DFT results

In experiments on ZnSe (F-43m), the band gap is 2.7 eV (zincblende, 298 K). HSE06@PBE gives zincblende zinc selenide in F-43m, #216 a computed band-gap energy of 2.37 eV.
GW (G₀W₀@PBE) predicts that KNbS₂ in P6₃/mmc, #194 has a computed band-gap energy of 1.26 eV.
HSE06 predicts that AlBP₂ in R3m, #160 has a computed band-gap energy of 1.16 eV.
PBE0 predicts that InI (indium(I) iodide) in Cmcm, #63 (at 3 gigapascals) has a computed band-gap energy of 1.38 eV.
In the lab, YTe (Fm-3m) shows a band gap of 0 eV (a metal, no gap). r2SCAN predicts that YTe (yttrium monotelluride) in P-6m2, #187 has a computed band-gap energy of 0.00 eV.
When TiH2 (Fm-3m) at ambient pressure is measured, the band gap is 0 eV (metallic, no gap). SCAN gives cubic titanium hydride (at 1.5 gigapascals) a computed band-gap energy of 0.00 eV.
In the lab, unstrained Nb3Sb (Pm-3n) shows a band gap of 0 eV (a metal, no gap). PBEsol gives A15 Nb₃Sb (-2.4% uniaxial deformation along [001]) a computed band-gap energy of 0.00 eV.
SCAN gives Hf₂NbCN₂ in I4mm, #107 a computed band-gap energy of 0.00 eV.
When Ti (P63/mmc) at ambient pressure is measured, the band gap is 0 eV (a metal, no gap). PBE gives alpha-titanium in P6₃/mmc, #194 (at 5 gigapascals) a computed band-gap energy of 0.00 eV.
When unstrained BaS (Fm-3m) is measured, the band gap is 4.0 eV. HSE06 gives rocksalt barium sulfide (under biaxial strain of -1.6% in the (110) plane) a computed band-gap energy of 3.02 eV.
Experimentally, unstrained Cu2O (cubic, Pn-3m) has a band gap of 2.17 eV (298 K). r2SCAN gives cuprite cuprous oxide (under biaxial strain of +0.5% in the (001) plane) a computed band-gap energy of 0.80 eV.
HSE06 gives CaMg₂Sb₂ in P-3m1, #164 (under biaxial strain of +1% in the (0001) plane) a computed band-gap energy of 1.19 eV.
PBE+SOC predicts that rock-salt HfC in Fm-3m has a computed band-gap energy of 0.00 eV.
Experiment gives unstrained SiC (2H, P63mc) a band gap of 3.3 eV (indirect). GW (G₀W₀@PBE) predicts that wurtzite silicon carbide ([0001], [11-20] shear strain component = +1.5%) has a computed band-gap energy of 3.10 eV.
Experiment gives unstrained GaAs (sphalerite, F-43m) a band gap of 1.43 eV (at Γ). GW (G₀W₀@PBE) gives zinc-blende GaAs in F-43m (-3% biaxial strain in the (001) plane, other dimensions held) a computed band-gap energy of 1.52 eV.
r2SCAN predicts that AlScIn₂N₄ in R-3m, #166 has a computed band-gap energy of 2.19 eV.
Experimentally, Cs2NaBiCl6 (Fm-3m) has an optical gap of 3.42 eV (UV-vis absorption). r2SCAN predicts that double perovskite cesium sodium bismuth chloride has a computed band-gap energy of 4.21 eV.
In the lab, ZnO (wurtzite, P63mc) at ambient pressure shows a band gap of 3.44 eV (low temperature). GW (G₀W₀@PBE) gives B4 zinc oxide (at 8 gigapascals) a computed band-gap energy of 2.20 eV.
In experiments on unstrained C (phase not stated), the band gap is 5.5 eV (indirect). LDA predicts that C in R-3m (-3% biaxial strain in the (0001) plane) has a computed band-gap energy of 0.00 eV.
WC gives B₂AsBi in P-4m2, #115 (with the lattice vectors of B₂AsSb) a computed band-gap energy of 0.22 eV.
In experiments on BP (F-43m), the band gap is 2.0 eV (adamantine, 300 K). GW (G₀W₀@PBEsol) gives cubic boron phosphide a computed band-gap energy of 1.89 eV.
GW (G₀W₀@PBEsol) predicts that MoSi2-type OsAl₂ (under biaxial strain of +1% in the (110) plane, other dimensions fixed) has a computed band-gap energy of 0.86 eV.
In experiments on InAs (zinc blende, F-43m) at ambient pressure, the band gap is 0.36 eV. HSE06 gives zincblende indium arsenide (at 1.5 gigapascals) a computed band-gap energy of 0.37 eV.
PBEsol gives CaCu5-type SrCu₅ a computed band-gap energy of 0.00 eV.
In the lab, unstrained BaSe (Fm-3m) shows a band gap of 3.58 eV. PBE0@PBE predicts that rocksalt barium selenide in Fm-3m, #225 (under biaxial strain of +0.75% in the (001) plane) has a computed band-gap energy of 3.43 eV.
HSE06 gives Ca₃NSb in Pm-3m, #221 (+2.4% uniaxial deformation along [001]) a computed band-gap energy of 1.06 eV.
B3PW91 predicts that GaBP₂ in P-4m2, #115 (under biaxial strain of -0.5% in the (001) plane) has a computed band-gap energy of 1.45 eV.
optB86b-vdW predicts that ordered Ga₀.₅Al₀.₅N in P4/nmm, #129 has a computed band-gap energy of 2.00 eV.
In experiments on BaTiO3 (tetragonal, P4mm) at ambient pressure, the band gap is 3.3 eV. GLLB-SC predicts that rhombohedral BaTiO3 in R3m (at 7.5 GPa) has a computed band-gap energy of 4.03 eV.
As measured, AlP (F-43m) has a band gap of 2.42 eV (cubic). MS2 predicts that zincblende aluminum phosphide in F-43m, #216 has a computed band-gap energy of 2.00 eV.
r2SCAN predicts that ZnIn₂ in Fm-3m, #225 (with the lattice vectors of AuIn₂) has a computed band-gap energy of 0.00 eV.
HSE06@PBE predicts that NaLiO in F-43m, #216 has a computed band-gap energy of 4.60 eV.